{"compound": "SrOsF₆", "space_group": "R3̄, no. 148", "system": "on the lattice of BaOsF6", "method": "r²SCAN-L", "magnetic moment [μ_B/atom]": 0.2}
{"compound": "Ba₃V₂O₃S₄", "space_group": "P6₃, no. 173", "method": "PBEsol", "magnetic moment [μ_B/atom]": 0.1}
{"compound": "Cs₃ErV₂O₈", "space_group": "P3̄m1, no. 164", "method": "mBEEF", "magnetic moment [μ_B/atom]": 0.2}
{"compound": "iron monosilicide", "space_group": "P6₃/mmc, no. 194", "system": "started as wurtzite", "measured": "FeSi (phase not stated): saturation moment per atom = 0.1 μB (5 K, disordered alloy, per Fe atom, magnetisation measurements)", "method": "PBEsol", "magnetic moment [μ_B/atom]": 0.6}
{"compound": "KMoBr₆", "space_group": "R3̄m, no. 166", "method": "PBEsol+SOC", "magnetic moment [μ_B/atom]": 0.1}
{"compound": "Nb₆Fe₇", "space_group": "R3̄m, no. 166", "method": "HSE06", "magnetic moment [μ_B/atom]": 1.2}
{"compound": "Mn₂FePtPd₂", "space_group": "P4mm, no. 99", "system": "+3% uniaxial strain along [110]", "method": "WC", "remark": "not the ground state", "magnetic moment [μ_B/atom]": 2.0}
{"compound": "thortveitite-type Mn2P2O7", "space_group": "C2/m", "method": "PBEsol", "magnetic moment [μ_B/atom]": 0.9}
{"compound": "NaCl-type terbium monotelluride", "system": "-2% biaxial strain in the (110) plane", "method": "PBEsol", "remark": "doubtful: the cells may be in different spin or electronic states, so their differences needn't come from the stated change", "magnetic moment [μ_B/atom]": 2.8}
{"compound": "ScNbMnFe", "space_group": "P4₂/mmc, no. 131", "system": "+1.5% biaxial strain in the (001) plane", "method": "AM05", "magnetic moment [μ_B/atom]": 0.1}
{"compound": "iron dichloride", "space_group": "R3̄m, no. 166", "measured": "saturation moment per atom = 1.467 μB (single crystal, in a saturating field, 4.2 K, saturation magnetisation above the metamagnetic transition)", "method": "optB88-vdW", "magnetic moment [μ_B/atom]": 1.3}
{"compound": "Sc₂IrCo", "space_group": "I4₁/amd, no. 141", "method": "PBEsol", "magnetic moment [μ_B/atom]": 0.1}
{"compound": "Re₃Se₂Te₄", "space_group": "P6̄m2, no. 187", "method": "vdW-DF-cx+SOC", "magnetic moment [μ_B/atom]": 0.0}
{"compound": "Mg₂MoInO₆", "space_group": "R3, no. 146", "system": "+2% biaxial strain in the (0001) plane, other dimensions held", "method": "MS1", "magnetic moment [μ_B/atom]": 0.1}
{"compound": "ScCr2AlO6", "space_group": "R3", "system": "-0.8% uniaxial strain along [0001]", "method": "HSE06", "magnetic moment [μ_B/atom]": 0.6}
{"compound": "CsCr5Te8", "space_group": "C2/m", "system": "at 0.5 GPa", "method": "HSE06", "magnetic moment [μ_B/atom]": 1.1}